{"formula": "In3AsSb2", "sg": "Cm", "case": "substitutional tellurium on the antimony site, +2.25% biaxial strain in the (001) plane, 1/10 doping", "xc": "r2SCAN+D4", "calculated energy gap between occupied and unoccupied states [eV]": 0.000}
{"formula": "Sb3GaSeS3Te2", "case": "atomically thin sheet", "xc": "PET-MAD-S 1.6 (machine-learned potential)", "remark": "doubtful: it relaxed to a cell whose proportions differ from the given one's by over 8%", "alloy formation energy referenced to the corresponding Sb3GaSe4Te2 and Sb3GaS4Te2 sheets [meV atom⁻¹]": 7.195}
{"formula": "MgCdSSe", "sg": "P3m1", "case": "(11-20) surface, 12.5 Å film", "xc": "PBE0@PBE", "electron affinity [eV]": 3.42}
{"formula": "bcc Nb", "xc": "DFT (r2SCAN)", "remark": "doubtful", "D(E) averaged from about 0.4 eV below to about 0.4 eV above EF [states/eV per atom]": 1.348}
{"formula": "Ge3Si", "sg": "P3m1", "case": "(11-20) surface, 12.0 Å film, hydrogen-capped", "xc": "DFT (PBE)", "centre-to-centre vertical distance between the film's highest and lowest atoms other than hydrogen [Å]": 10.03, "minimum interatomic distance excluding H atoms [Å]": 2.414}
{"formula": "Al2PSb (11-20) surface", "sg": "P3m1", "case": "10.2 Å thin film", "xc": "DFT (LDA)", "E_vac − E_VBM [eV]": 5.15}
{"formula": "K2CaC2O6", "sg": "R-3m", "case": "substitutional barium on the potassium site, 1 out of 8", "xc": "PET-OMat-S+D3(BJ) (machine-learned potential)", "substitutional energy [eV]": -1.20}
{"formula": "MgZrN2", "sg": "R-3m", "case": "(11-20) surface, 6.4 Å film", "xc": "DFT (PBE)", "electron affinity [eV]": 2.31}
{"formula": "AlSb (110) surface", "sg": "F-43m", "case": "8.7 Å thin film", "xc": "DFT (PBE)", "E_vac − E_VBM [eV]": 4.87, "observed": "ionisation energy 5.15 eV (single crystal, (110) face, photoelectric threshold)"}
{"formula": "Zr2CN", "sg": "P-3m1", "case": "neutral Zr vacancy (next to 3 C and 3 N), 36-atom cell, from the pure elements", "xc": "SCAN", "remark": "doubtful: it includes the strain energy of another functional's geometry", "formation energy E_f [eV]": 6.02}
{"formula": "Al2Cu", "sg": "Immm", "case": "(110) surface, 9.0 Å film", "xc": "DFT (PBE)", "specific surface energy [J/m2]": 0.69}
{"formula": "anhydrite (CaSO4)", "xc": "SevenNet-l3i5 (machine-learned potential)", "volume per atom [Å³/atom]": 13.2, "observed": "volume 12.63 Å³/atom (diffraction)"}
{"formula": "Ru4CoNiAl6 (010) surface", "sg": "Cmmm", "case": "18.5 Å thin film", "xc": "DFT (r2SCAN)", "calculated bandgap [eV]": 0.00}
{"formula": "Co3Cu2", "sg": "C2/m", "case": "(001) surface, 3.9 Å film", "xc": "DFT (PBE)", "net spin moment [μB per atom]": 1.02}
{"formula": "TaNbN2", "sg": "Pmm2", "case": "substitutional carbon on the nitrogen site (next to 2 Nb and 4 Ta), 1 out of 16", "xc": "DFT (LDA)", "unit cell dimension a [Å]": 2.847, "b [Å]": 2.922, "lattice constant c [Å]": 5.064, "mean distance between the dopant and its 6 nearest neighbours [Å]": 2.208, "volumetric strain based on volume per atom [%]": 0.259}
{"formula": "B2 ScAg", "sg": "Pm-3m", "xc": "DFT (PBE)", "heat of formation [eV atom⁻¹]": -0.29, "observed": "formation enthalpy -52.5 kJ/mol, or -0.272 eV/atom"}